SCAN run on ScAgTe2 (space group P-421m, no. 113) (remark: doubtful: it includes the strain energy of another functional's geometry) finished: E_f = -0.88 eV atom⁻¹
DFT-PBEsol run on Tl3VSe4 (space group I-43m, no. 217) finished: total (electronic + ionic) dielectric constant = 23.7
DFT-r2SCAN run on LaYS2 (space group R-3m, no. 166) finished: minimum optical phonon frequency ω_min at the Γ point (imaginary modes negative) = 94.38 cm⁻¹, phonon contribution to the basal-plane electrical resistivity at 300 K = 21.18 μΩ cm, phonon-induced electrical resistivity in the c direction at 300 K = 20.63 μΩ cm, electron-phonon coupling constant λ = 0.464, electron mean free path at 300 K = 6.225 nm
DFT-r2SCAN run on ilmenite-type MgGeO3, -1% strain applied along the [0001] axis finished: strain energy = 0.880 meV/atom, applied uniaxial stress (σ > 0 for tension) = -2.893 GPa
QSGW run on ZrSiC2 (space group P3m1), +2.4% biaxial strain in the (0001) plane finished: calculated band gap = 1.57 eV
DFT-PBEsol run on Ag5BrI4 (space group I4/mmm, no. 139), ε_biax = +1% in the (110) plane finished: volume = 26.4 Å^3/atom
DFT-r2SCAN run on MgIn2GeN4 (space group I-42m, no. 121) finished: density ρ = 5.832 g/cm3, avg. NN distance r_NN = 1.978 angstrom, lattice parameter a = 4.838 angstrom, lattice constant c = 9.308 angstrom, average distance from the In site to its 4 nearest neighbors = 2.150 angstrom
PET-OMat-S (machine-learned potential) run on Ta2PtPd (space group Cmmm, no. 65) finished: modulus of rigidity (Hill average) = 101.2 GPa, Hill Young's modulus E_H = 263.1 GPa, Hill-averaged Poisson ratio = 0.300, longitudinal wave speed c_L in a polycrystal = 4.589 km/s, transverse elastic wave velocity in the polycrystal = 2.452 km/s, elastic-constant Debye temperature T_D = 321.2 K
v2-sregTM run on Hf3TiPd2 (space group P4mm, no. 99) finished: D(E) averaged from about 0.4 eV below to about 0.4 eV above E_F = 0.713 states/eV per atom
DFT-r2SCAN run on Cd3HgS2Te2 (space group P3m1) (remark: without LO-TO splitting) finished: maximum zone-center phonon frequency (no LO-TO splitting) = 275 cm⁻¹
DFT-HSE06 run on LaScO2S (space group P4mm, no. 99) finished: calculated band gap = 4.38 eV
SevenNet-0+D3(BJ) (machine-learned potential) run on ScSb2Se2S2Br (space group C2/m, no. 12), +2% strain along [010], no Poisson relaxation finished: strain energy = 2.248 meV/atom, applied uniaxial stress (σ > 0 for tension) = 1.489 GPa
PBEsol+DMFT run on YNbSe4 (space group C2/c) finished: maximum PM-phase persistent d-shell moment = 0.000 Bohr magnetons, largest instantaneous d-shell moment m_inst = 1.663 Bohr magnetons
DFT-PBEsol run on CaPt3B2 (space group P6/mmm, no. 191) finished: in-plane ρλ product = 21.41 10⁻¹⁶ Ω m², bulk resistivity × MFP, c direction = 7.647 10⁻¹⁶ Ω m², Hill-averaged Poisson ratio = 0.289, longitudinal wave speed c_L in a polycrystal = 5.154 km/s, transverse elastic wave velocity in the polycrystal = 2.805 km/s, elastic-constant Debye temperature T_D = 388.8 K
r²SCAN+SOC run on Nb2W3Mo4 (space group P-3m1, no. 164), ε_biax = -0.5% in the (0001) plane finished: D(E) averaged from about 0.2 eV below to about 0.2 eV above E_F = 0.422 states/eV per atom
SCAN+rVV10 run on Mg3NiO4 (space group Pm-3m, no. 221), +3% strain along [110], no Poisson relaxation finished: maximum local spin moment = 1.571 Bohr magnetons
DFT-PBEsol run on TaMoRu3Rh3 (space group P-6m2, no. 187) finished: C33 = 588.7 GPa, C44 = 150.4 GPa, Hill-averaged Poisson ratio = 0.276, longitudinal wave speed c_L in a polycrystal = 6.314 km/s, transverse elastic wave velocity in the polycrystal = 3.513 km/s, elastic-constant Debye temperature T_D = 483.2 K
DFT-PBEsol run on HfZrB4 (space group Pmma, no. 51), SL with (m, n) = (2, 2) finished: resistivity ρ at 300 K = 4.8 μΩ cm
PET-MAD-S 1.6 (machine-learned potential) run on KGeH3 (space group P21/m) finished: modulus of rigidity (Hill average) = 7.16 GPa, Hill Young's modulus E_H = 17.53 GPa, Hill-averaged Poisson ratio = 0.223, longitudinal wave speed c_L in a polycrystal = 3.027 km/s, transverse elastic wave velocity in the polycrystal = 1.807 km/s, elastic-constant Debye temperature T_D = 229.9 K
Hartree-Fock run on Ca2AuP (space group R3m) finished: calculated band gap = 4.69 eV
DFT-HSE06 run on L1₁-ordered PtCu finished: D(E) averaged from about 0.2 eV below to about 0.2 eV above E_F = 0.289 states/eV per atom, mean Fermi velocity ⟨v_F⟩ = 10.73 10⁵ m/s
DFT-PBEsol run on Ga5AlSb6 (space group R3, no. 146) finished: E_f = -0.11 eV atom⁻¹
DFT (LDA) run on rocksalt CaTe finished: volume = 29.9 Å^3/atom [experimental value: volume = 31.93 Å³/atom (diffraction)]
DFT-PBEsol run on Cd2Hg3SSe4 (space group R3m, no. 160) finished: volume = 27.8 Å^3/atom
DFT-PBEsol run on Mn4FeNi3 (space group Fmm2, no. 42) (remark: doubtful) finished: energy of mixing ΔE_mix (reference states: MnFe and MnNi, both in space group Pmmn) = 13.17 meV/atom, Hill-averaged Poisson ratio = 0.190, longitudinal wave speed c_L in a polycrystal = 6.042 km/s, transverse elastic wave velocity in the polycrystal = 3.738 km/s, elastic-constant Debye temperature T_D = 564.9 K
DFT-HSE06 run on NbVBr6 (space group I4/mmm, no. 139) finished: total magnetic moment per atom = 0.00 Bohr magnetons per atom
BEEF-vdW run on BaSi2 (space group P6/mmm), +1% uniaxial strain along [11-20], other dimensions held finished: minimum optical phonon frequency ω_min at the Γ point (imaginary modes negative) = -77.16 cm⁻¹
DFT-HSE06 run on YRhIn2 (space group Cmcm), +1.6% biaxial strain in the (100) plane finished: D(E) averaged from about 0.2 eV below to about 0.2 eV above E_F = 0.480 states/eV per atom, strain energy = 2.357 meV/atom, average in-plane stress (tensile positive) = 0.772 GPa
M05-2X run on MgHg7SSe7 (space group P3m1), on the lattice of MgCd7SSe7 finished: calculated smallest valence-to-conduction band gap at the same k-point = 2.576 eV
BEEF-vdW run on RuNiGaAl (space group Pmmm, no. 47) (remark: without LO-TO splitting) finished: maximum zone-center phonon frequency (no LO-TO splitting) = 354 cm⁻¹
DFT-HSE06 run on ZnSiO3 (space group P-1, no. 2) finished: elastic-constant Debye temperature T_D = 416.2 K
PET-OMAD-S (machine-learned potential) run on Sn4STe3 (space group R-3m, no. 166) finished: minimum optical phonon frequency ω_min at the Γ point (imaginary modes negative) = 22.64 cm⁻¹